Simulation summary

At the PBEsol level, Cs2InCl5 in P4/mmm (+1% uniaxial strain along [100]) shows a V/N of 35.1 Å³ per atom.
At the MACE-MPA-0 (machine-learned potential) level, Tl2LiMnH6 in P-3m1 shows a V/N of 13.1 Å³ per atom.
According to r2SCAN, Mn3Pt7 in C2/m has a V/N of 15.0 Å³ per atom.
At the MACE-MPA-0 (machine-learned potential) level, Na2Hg2CaBi2 in R-3m (+2% biaxial strain in the (0001) plane) shows a V/N of 32.3 Å³ per atom.
At the PET-OMat-S (machine-learned potential) level, Mo6AlNb in P4/mmm (ε_biax = +3% in the (001) plane) shows a V/N of 16.4 Å³ per atom.
At the HSE06+D3 level, C4H5N3O2 in P1 (under uniaxial strain of -1% in the [010] direction) shows a V/N of 9.5 Å³ per atom. Experiment gives unstrained C4H5N3O2 (P1) a volume of 9.69 Å³/atom (105 K, diffraction).
According to PET-OMat-S (machine-learned potential), CoMn3Y2Si4 in P-4m2 has a V/N of 15.4 Å³ per atom.
At the PBEsol level, Zr3NbN in Pm-3m (remark: doubtful: two programs disagree under PBEsol) shows a V/N of 17.7 Å³ per atom.
According to SevenNet-0 (machine-learned potential), Ti3Sr2BaO9 in P-3m1 (under uniaxial strain of +2.4% in the [11-20] direction) has a V/N of 12.7 Å³ per atom.
At the PBEsol level, In6CoMn5 in Immm shows a V/N of 18.5 Å³ per atom.
According to HSE06, Al8Ni2Nb in Immm (ε_biax = +4.5% in the (100) plane) has a V/N of 15.6 Å³ per atom.
According to LDA, Ta2MoCo9 in R3m has a V/N of 11.1 Å³ per atom.
At the PET-MAD-S 1.6 (machine-learned potential) level, Mo3Sb in Pm-3n shows a V/N of 16.6 Å³ per atom.
At the SevenNet-0 (machine-learned potential) level, KGaOS in Pmm2 shows a V/N of 21.2 Å³ per atom.
According to LDA, MnFeHfSn2 in I-4m2 has a V/N of 17.5 Å³ per atom.
According to rSCAN, cadmium selenide (CdSe) in Fm-3m has a V/N of 22.9 Å³ per atom. In experiments on CdSe (P63mc), the volume is 28.05 Å³/atom (diffraction).
At the LDA level, Co3NiSi8 in Cmmm (ε_biax = -0.8% in the (001) plane) shows a V/N of 12.2 Å³ per atom.
At the MACE-MPA-0 (machine-learned potential) level, MgHgSn2O6 in R3 shows a V/N of 12.7 Å³ per atom.
According to HSE06+D3, selenium trioxide (SeO3) in Cmcm has a V/N of 21.1 Å³ per atom. In experiments on SeO3 (P-421c), the volume is 15.32 Å³/atom (diffraction).
According to GAM, URuGa5 in P4/mmm (remark: not the ground state; doubtful) has a V/N of 18.7 Å³ per atom.
At the HSE06 level, Cr3Mn3Ge2 in R32 shows a V/N of 11.2 Å³ per atom.
At the r2SCAN level, Na2CsSb in R3m shows a V/N of 43.1 Å³ per atom.
At the PET-MAD-S 1.6 (machine-learned potential) level, Ti6MnCo in Fmmm shows a V/N of 15.1 Å³ per atom.
According to r2SCAN, Rh4AlHf5 in P4/mmm has a V/N of 17.4 Å³ per atom.